Calculated properties

Compound	Symmetry	System	Method	Remark	Result	measured
AlScIn2N4	No. 8	-1% uniaxial strain along [100]	AM05	-	theoretical E_g 1.39 eV	-
LaBaLiTeO6	No. 216	-	mBJ	doubtful	m_h* (harmonic average over directions) 1.605 mₑ	-
aluminium (Al)	No. 225	-	r²SCAN+SOC	-	near-Fermi-level density of states (DOS, window half-width ≈ 0.2 eV) 0.361 states/eV per atom; average v_F 15.23 10⁵ m/s	-
ZnMgSn6O8	-	2D sheet	PBEsol	doubtful	E_vac − E_CBM 2.26 eV	-
ordered Sn0.5Ge0.5Te	No. 12	R-3m order	PET-MAD-S 1.6 (machine-learned potential)	-	cell volume per atom 29.5 Å3/atom	-
Sn3SrBa2O9	No. 164	-	SevenNet-l3i5 (machine-learned potential)	-	frequency of the lowest Γ-point optical mode (negative values denote imaginary frequencies) -90.98 cm^-1	-
Mo2Nb2S3Se5	No. 156	-	SevenNet-l3i5 (machine-learned potential)	doubtful: it includes the strain energy of another functional's geometry	formation energy -0.77 eV per atom	-
HfZrSe4	C2/m	+6.75% shear strain between [010] and [001]	PBE+D3(BJ)	-	frequency of the lowest Γ-point optical mode (negative values denote imaginary frequencies) 56.79 cm^-1	-
wurtzite-derived magnesium germanium nitride	-	+1% biaxial strain in the (001) plane	PBEsol	-	m_h* (harmonic average over directions) 0.552 mₑ; elastic strain energy 2.286 meV per atom; average in-plane stress (tensile positive) 3.209 GPa	-
Sc2In2BN5	Cm	-	MS2	-	theoretical smallest valence-to-conduction band gap at the same k-point 0.937 eV	-
rock-salt rubidium iodide	No. 225	-	PBE	-	static ε_r 5.7	static permittivity 4.955 (300 K)
Sn	I4/mmm	-	r2SCAN	without LO-TO splitting	highest phonon wavenumber at q = 0 (without LO–TO splitting) 199 cm^-1	Sn (β-Sn, I41/amd): highest zone-centre phonon 126.6 cm⁻¹ (Γ5 mode, zero-pressure value of fit to pressure data, Raman spectroscopy)
CoFeB2	No. 119	-	PBEsol	-	formation energy -0.45 eV per atom	-
ReTiS2Se2	No. 187	-	vdW-DF	-	near-Fermi-level density of states (DOS, window half-width ≈ 0.2 eV) 0.685 states/eV per atom; spin polarization near E_F 51.39 %; highest spin magnetic moment among all atomic sites 0.377 Bohr magnetons	-
ordered Ge0.25Si0.75	No. 156	-	SevenNet-0 (machine-learned potential)	without LO-TO splitting	highest phonon wavenumber at q = 0 (without LO–TO splitting) 392 cm^-1	Ge0.25Si0.75 (diamond-type random alloy, Fd-3m): highest zone-centre phonon 502 cm⁻¹ (film, 300 K, Raman scattering)
NiPd5Ge3	No. 38	-2.4% biaxial strain in the (001) plane	BLYP	-	near-Fermi-level density of states (DOS, window half-width ≈ 0.2 eV) 0.234 states/eV per atom	-
SnZn2GeN4	No. 7	-1.5% biaxial strain in the (010) plane	PET-OMat-S (machine-learned potential)	-	cell volume per atom 12.6 Å3/atom	-
SnTiBa2O6	No. 25	+2.4% biaxial strain in the (100) plane	PBE	-	elastic strain energy 10.61 meV per atom; average in-plane stress (tensile positive) 4.981 GPa	-
ReNbSTe3	No. 156	-	rev-vdW-DF2	-	formation energy -0.22 eV per atom	-
Mg2SiGeO6	No. 8	-	PBE	-	cell volume per atom 10.0 Å3/atom	-
ordered WS0.5Se1.5	No. 156	-	PBE+D3(BJ)	-	lattice parameter along the a axis 3.255 Å; lattice parameter c 12.76 Å; mass density 9.030 g/cm^3; average distance from each atom to its closest neighbor 2.495 Å	-
Cd3Hg3STe5	No. 47	on the lattice of Pb3Cd3STe5	r2SCAN	-	theoretical E_g 0.00 eV	-
Zn4Ni3CdO8	No. 156	-	r2SCAN	-	highest spin magnetic moment among all atomic sites 1.660 Bohr magnetons	-
YIn2AlN4	Pm	-	PET-OMAD-S (machine-learned potential)	-	frequency of the lowest Γ-point optical mode (negative values denote imaginary frequencies) 83.87 cm^-1	-